First-principles data

crystal, symmetry, system, theory, remark, result, measured
AsSeCl, -, "neutral Cl monovacancy in a sheet, 36-atom cell", HSEsol, -, theoretical widest gap near the Fermi level 1.225 eV; largest spin moment on one atom 0.086 μB, -
zircon-type ZrSiO4, -, -, DFT-HSE06, -, theoretical widest gap near the Fermi level 6.467 eV; theoretical gap between filled and empty levels 6.467 eV, "band gap = 6.5 eV (body-centred tetragonal, approximate experimental value)"
Cd2HgSe3, R3, -, M11-L, -, theoretical widest gap near the Fermi level 1.169 eV; theoretical gap between filled and empty levels 1.169 eV, -
SiSSe, C2/m, -, DFT (LDA), -, theoretical widest gap near the Fermi level 1.905 eV; theoretical gap between filled and empty levels 1.905 eV, -
LiCaGaN2, P2_1/c, -, optB86b-vdW, -, theoretical widest gap near the Fermi level 2.351 eV; theoretical gap between filled and empty levels 2.351 eV, -
Ba2ZnNAs, P2_1/m, "neutral As interstitial, 30-atom cell", DFT-HSE06, -, theoretical widest gap near the Fermi level 1.280 eV; theoretical gap between filled and empty levels 0.000 eV, -
ordered CuGa0.5Al0.5Se2, I-42m, -, DFT-PBEsol, -, theoretical widest gap near the Fermi level 0.203 eV; theoretical gap between filled and empty levels 0.203 eV, "CuGa0.5Al0.5Se2 (alloy): band gap = 2.21 eV (single crystal, 10 K, from A exciton series, wavelength-modulated reflectivity)"
Mg3CdZn4S8, P3m1, "neutral Cd-on-Zn antisite (site 4 of 4), 64-atom cell", DSH, -, theoretical widest gap near the Fermi level 3.623 eV; theoretical gap between filled and empty levels 3.623 eV, -
Ga2SeS, R3m, "neutral S vacancy, 28-atom cell", rev-vdW-DF2, -, theoretical widest gap near the Fermi level 0.624 eV; theoretical gap between filled and empty levels 0.624 eV, -
ordered PbHf0.5Ti0.5O3, Cm, "neutral O monovacancy (site 4 of 4), 30-atom cell", WC, -, theoretical widest gap near the Fermi level 1.302 eV; theoretical gap between filled and empty levels 0.825 eV, -
AgSe2O5, P-1, "neutral O monovacancy (site 5 of 5), 32-atom cell", sX-LDA, "doubtful: the cells may be in different spin or electronic states, so their differences needn't come from the stated change", theoretical widest gap near the Fermi level 1.172 eV; theoretical gap between filled and empty levels 0.757 eV, -
monazite-type calcium selenate, -, "neutral Li interstitial, 24-atom cell", DFT-HSE06, doubtful, theoretical widest gap near the Fermi level 2.410 eV, -
α-Zn3P2, P42/nmc, -, DFT-HSE06, -, theoretical widest gap near the Fermi level 1.165 eV; theoretical gap between filled and empty levels 1.165 eV, "band gap = 1.5 eV (tetragonal, direct)"
Ag2ZnSiO4, Pc, "Zn-site Be, 1 in 4", DFT-HSE06, -, theoretical widest gap near the Fermi level 2.255 eV; theoretical gap between filled and empty levels 2.255 eV, -
Cs3H2F, I4/mmm, "Cl substituting for F, 1 in 5", TM, -, theoretical widest gap near the Fermi level 2.586 eV; theoretical gap between filled and empty levels 2.586 eV, -
cubic zirconium pyrovanadate, Pa-3, "Zr-site Lu, 1 in 4", r²SCAN+rVV10, -, theoretical widest gap near the Fermi level 2.966 eV; theoretical gap between filled and empty levels 0.000 eV, "undoped ZrV2O7 (Pa-3): optical gap = 2.05 eV (ceramic, 298 K, UV-vis absorption)"
stannite-type CZSiS, -, -, DFT-HSE06, -, theoretical widest gap near the Fermi level 2.537 eV; theoretical gap between filled and empty levels 2.537 eV, "Cu2ZnSiS4 (β): optical gap = 3.2 eV (powder, approximate, edge from α/β mixture, diffuse reflectance)"
MoSSe, P3m1, -, rev-vdW-DF2, -, theoretical widest gap near the Fermi level 0.626 eV; theoretical gap between filled and empty levels 0.626 eV, "MoSSe (Janus 1H monolayer, P3m1): optical gap = 1.75 eV (monolayer, 77 K, photoluminescence)"
SiO2 (silicon(IV) oxide), I-42d, "Si-site Fe, 6.25% Fe", DFT-r2SCAN, -, theoretical widest gap near the Fermi level 2.534 eV; theoretical gap between filled and empty levels 1.080 eV, "undoped SiO2 (amorphous, fused silica): band gap = 8.9 eV"
Y3Ag4InS8, C2/m, "Ag-site Cu (site 1 of 3), 1 in 8", DFT-HSE06, -, theoretical widest gap near the Fermi level 1.978 eV; theoretical gap between filled and empty levels 1.978 eV, -
Sn5Ge3Si6, P1, "neutral Sn-on-Si antisite defect (next to 2 Ge, 1 Si and 1 Sn), 28-atom cell", r²SCANh, -, theoretical widest gap near the Fermi level 0.726 eV; theoretical gap between filled and empty levels 0.726 eV, -
AgGeAsO5, C2/c, -, TM, -, theoretical widest gap near the Fermi level 0.687 eV; theoretical gap between filled and empty levels 0.687 eV, -
Hg3ZrS2Cl6, P21/c, "neutral Cl-on-S antisite, 48-atom cell", CAM-B3LYP, doubtful, theoretical widest gap near the Fermi level 3.967 eV; theoretical gap between filled and empty levels 3.967 eV, -
LaTaN2O, Pmc2_1, "neutral Ta monovacancy, 40-atom cell", PBE0, "doubtful: the moment doesn't fit the electron count, so bands are partly filled on this k-mesh", theoretical widest gap near the Fermi level 0.509 eV; theoretical gap between filled and empty levels 0.000 eV; net spin moment of the cell 4 μB; largest spin moment on one atom 1.038 μB, "undoped LaTaN2O (perovskite): optical gap = 2.0 eV (powder, 298 K, diffuse reflectance onset)"
ordered Cd0.75Zn0.25S0.25Se0.75, Amm2, "Zn-site Sb, 1 in 4", r²SCAN+D3(BJ), -, theoretical widest gap near the Fermi level 1.105 eV; theoretical gap between filled and empty levels 0.000 eV, -
ordered Cd0.125Hg0.125Zn0.75Te, Cm, -, DFT (LDA), -, theoretical widest gap near the Fermi level 0.534 eV; theoretical gap between filled and empty levels 0.534 eV, -
Sn5O6, P2_1/c, -, DFT-PBEsol, -, theoretical widest gap near the Fermi level 1.441 eV; theoretical gap between filled and empty levels 1.441 eV, -
chalcopyrite copper aluminium disulphide, -, -, DFT-HSE06, -, theoretical widest gap near the Fermi level 3.160 eV; theoretical gap between filled and empty levels 3.160 eV, "band gap = 3.5 eV (chalcopyrite, 298 K)"
orthorhombic magnesium germanium nitride, Pna2_1, "Ge-site Ni, 1 in 8", DFT-HSE06, "doubtful: the run may have ended in a false, metastable or unconverged electronic or spin state", theoretical widest gap near the Fermi level 1.228 eV; theoretical gap between filled and empty levels 1.133 eV; net spin moment of the cell 2 μB; largest spin moment on one atom 1.495 μB, "MgGeN2 (Pna21): band gap = 4.28 eV (film, optical transmittance)"
Cd3Zn3S4Se2, P-4m2, "neutral S monovacancy (site 2 of 2), 24-atom cell", DFT-HSE06, -, theoretical widest gap near the Fermi level 1.962 eV; theoretical gap between filled and empty levels 1.962 eV, -
AgPbBr3, Pm, "neutral Br vacancy (site 1 of 3), 35-atom cell", DFT-HSE06, -, theoretical widest gap near the Fermi level 1.754 eV; theoretical gap between filled and empty levels 1.122 eV; net spin moment of the cell 1 μB; largest spin moment on one atom 0.195 μB, -
Ba2In2O5 (barium indium oxide), C2/m, -, HISS, -, theoretical widest gap near the Fermi level 4.086 eV; theoretical gap between filled and empty levels 4.086 eV, "Ba2In2O5 (Ima2): optical gap = 2.94 eV (at an unstated temperature, by diffuse reflectance spectroscopy, on a polycrystal)"